Calculated properties

When UPtSn (P-62m) is calculated with PBEsol, the magnetic moment per atom is 0.9 Bohr magnetons per atom.

We ran LDA on niobium boride (Nb₃B₄) (Immm, no. 71) and found that its density of electronic states g(E) within roughly 0.2 eV on either side of the Fermi level is 0.297 states/eV per atom.

When SbInF6 (R-3) (-2.25% biaxial strain in the (0001) plane) is calculated with r2SCAN, the me* is 0.60 m_0.

When the Hf-Ti-Ir-Cu compound Hf₂Ti₂IrCu (P4/mmm, no. 123) ((001)-plane biaxial strain: -3.6%) is calculated with r2SCAN, the cell volume per atom is 16 Å³ per atom.

We ran r2SCAN on lanthanum bismuth selenide (La₃BiSe₂) (P3̄m1, no. 164) ((0001)-plane biaxial strain: +1%) and found that its unit-cell parameter a is 4.502 Å, its unit cell dimension c is 10.72 Å, its mass per unit volume is 6.914 g/cm^3, its average distance from each atom to its closest neighbor is 3.129 Å, its minimum first-shell distance around Bi is 3.264 Å and its maximum first-shell Bi–neighbour separation r_max is 3.264 Å.

We ran MACE-MPA-0 (machine-learned potential) on body-centered tetragonal NbO₂ (I4₁/a, no. 88) (+1% (001) biaxial strain, out-of-plane dimension fixed) and found that its strain-induced change in total energy is 3.249 meV atom⁻¹ and its ⟨σ∥⟩ (tension positive) is 4.153 GPa.

In the lab, Cu2NiSn (Fm-3m) shows a volume of 13.26 Å³/atom (diffraction). We ran r2SCAN on the Cu-Ni-Sn compound Cu₂NiSn (P4/nmm, no. 129) and found that its cell volume per atom is 13 Å³ per atom.

We ran r2SCAN on Cd₇BeS₇Se (R3m, no. 160) and found that its E_f is -0.8 eV/atom.

When PbSn2Te3 (P-3m1) is calculated with r2SCAN, the mass per unit volume is 6.900 g/cm^3, the average distance from each atom to its closest neighbor is 3.202 Å, the unit-cell parameter a is 4.544 Å, the unit cell dimension c is 11.13 Å and the ⟨dNN⟩ (Te site, 6-fold coordination) is 3.214 Å.

When Zr₂CuAsP (P3m1, no. 156) (at a pressure of 7.5 GPa) is calculated with HSE06, the density of electronic states g(E) within roughly 0.2 eV on either side of the Fermi level is 0.380 states/eV per atom.

We ran r2SCAN on HfSiCSn (Pmm2, no. 25) and found that its E_f is 0.6 eV/atom.

When the Fe-Pt-Pd-Ni compound Fe₄PtPdNi₂ (Cmmm, no. 65) (at a pressure of 10 GPa) is calculated with PET-OMat-S (machine-learned potential), the bulk modulus B is 355 GPa.